First-principles data

ZrSSe (Pmn21), sheet, 5 layers / r2SCAN+D3(BJ) / computed band gap: 0.89 eV; vs measured: ZrSSe (P-3m1): band gap = 1.46 eV (single crystal, n-type, approximate)
magnesium germanium nitride (P2_1/c), (001)-oriented surface, thickness t = 8.3 Å / HSE06 / computed band gap: 2.23 eV; vs measured: MgGeN2 (Pna21): band gap = 4.28 eV (film, optical transmittance)
TaSn3S6Se2 (Pm) / mTASK / computed band gap: 0.00 eV
Mg5Se4Te (I-4m2), (100) surface, 8.6 Å film / HSE06 / computed band gap: 2.94 eV
SnVPtS6 (Cm) / HSE06+D3(BJ) / computed band gap: 1.36 eV
Hf2S2TeSe, ultrathin sheet / PBEsol / computed band gap: 0.26 eV
RbCdInCl6 (P312), (11-20)-oriented surface, thickness t = 10.0 Å / r2SCAN / computed band gap: 3.75 eV
Zr2Rh2SbAs (P-4m2) / HSE06 / computed band gap: 1.52 eV
In3Sn (I4/mmm) / HISS / computed band gap: 0.00 eV
V2Cr3MoMn6 (I4mm) / PBEsol / computed band gap: 0.00 eV
Cs2Rh2NiS4, (110)-cut slab, thickness t ≈ 8 Å (ordered-cell indices), O substitution at the outermost S sites / HSE06 / computed band gap: 0.00 eV
Cu2SnS2Se (Cmc21), (110) surface, 11.6 Å film / HSE06 / computed band gap: 0.63 eV